Simulation summary

LDA predicts that TaIrO$_{4}$ (Pmmm) has an electronic density of states near the Fermi level (within about 0.4 eV) of 0.382 states/eV per atom. PBEsol gives Al$_{2}$Ru (Fm-3m) an elastic stiffness constant C$_{44}$ of 42.66 GPa, a Poisson's ratio (Hill) of 0.356, a polycrystalline P-wave velocity of 6.061 km/s, a transverse sound velocity v$_{t}$ of the polycrystalline aggregate of 2.869 km/s and a Debye temperature from elastic constants of 378.6 K. When Al2Ru (orthorhombic TiSi2 type, Fddd) is measured, the Debye temperature is 520 K (ceramic, from elastic constants, ultrasonic pulse echo). PBE+U gives BiMnAl$_{2}$O$_{6}$ (R3) a formation energy from the elements of -2.50 eV per atom. PBEsol gives Bi2RuFeO6 (R3) (-1.2% biaxial strain in the (0001) plane) a strain perpendicular to the (0001) plane of 2.366 %. PBE predicts that zincblende ZnSe (F-43m) (+0.5% biaxial strain in the (001) plane) (remark: doubtful) has an average in-plane stress (tensile positive) of 0.363 GPa. PBE predicts that SnO2 (R32) has a lowest zone-center optical phonon frequency (negative if imaginary) of -49.03 cm^-1, an average high-frequency dielectric constant of 2.653, a direction-averaged n(0) of 1.629 and a birefringence (n$_{e}$ − n$_{o}$) of 0.070. In experiments on SnO2 (cassiterite (rutile), P42/mnm), the size of the birefringence is 0.097 (at 589 nm). In experiments on SnO2 (rutile, P42/mnm), the electronic permittivity is 4 (directional average) and the refractive index is 2.006. rigid-ion Morse (force field) gives MgZn$_{5}$O$_{6}$ (P3m1) (-2% uniaxial strain along [1-100]) a strain-induced change in total energy of 1.463 meV per atom and a uniaxial stress (tension positive) of -1.957 GPa. PET-OMat-S (machine-learned potential) gives AlBi2FeO6 (R3, rhombohedral) a lowest zone-center optical phonon frequency (negative if imaginary) of 82.71 cm^-1. r²SCAN predicts that diamond (C) has a G$_{VRH}$ of 546.5 GPa, a Young's modulus E in the Hill approximation of 1167 GPa, an elastic stiffness constant C$_{11}$ of 1108 GPa, an elastic stiffness constant C$_{12}$ of 121.4 GPa and an elastic stiffness constant C$_{44}$ of 585.0 GPa. As measured, it has a shear modulus of 534.3 GPa (diamond, Brillouin scattering), a Young's modulus of 1000 GPa (diamond, type IIa), a C11 of 1040 GPa (diamond, single crystal, 298 K), a C12 of 125 GPa (diamond, single crystal, 298 K, adiabatic) and a C44 of 578 GPa (diamond, single crystal, 298 K, adiabatic). PBE gives GaO (R3m) a D$_{calc}$ of 4.967 g cm⁻³, a mean nearest-neighbour distance of 2.103 angstrom, a unit cell dimension a of 3.433 angstrom, a unit-cell edge length c of 8.425 angstrom and a Ga-site bond length averaged over the 4 nearest neighbours of 2.103 angstrom. r²SCAN gives KAgBr2 (P-3m1) a harmonic mean of the directional hole effective masses of 1.165 m0. SCAN gives Co$_{2}$Ni$_{2}$SiGe (Pm) an electronic density of states near the Fermi level (within about 0.4 eV) of 0.700 states/eV per atom. revPBE gives NbWMo3 (Fmm2) a calculated energy band gap of 0.00 eV. PBE gives Ni4MnCu3 (I4/mmm) (+0.5% biaxial strain in the (001) plane) a magnetic moment per atom of 0.60 μB/atom. PBEsol predicts that B2 AlRu has a bulk modulus B of 219 GPa. As measured, it has a bulk modulus of 208 GPa. SevenNet-0 (machine-learned potential) gives MgZnSi2O6 (C2/c) a lowest zone-center optical phonon frequency (negative if imaginary) of 13.01 cm^-1.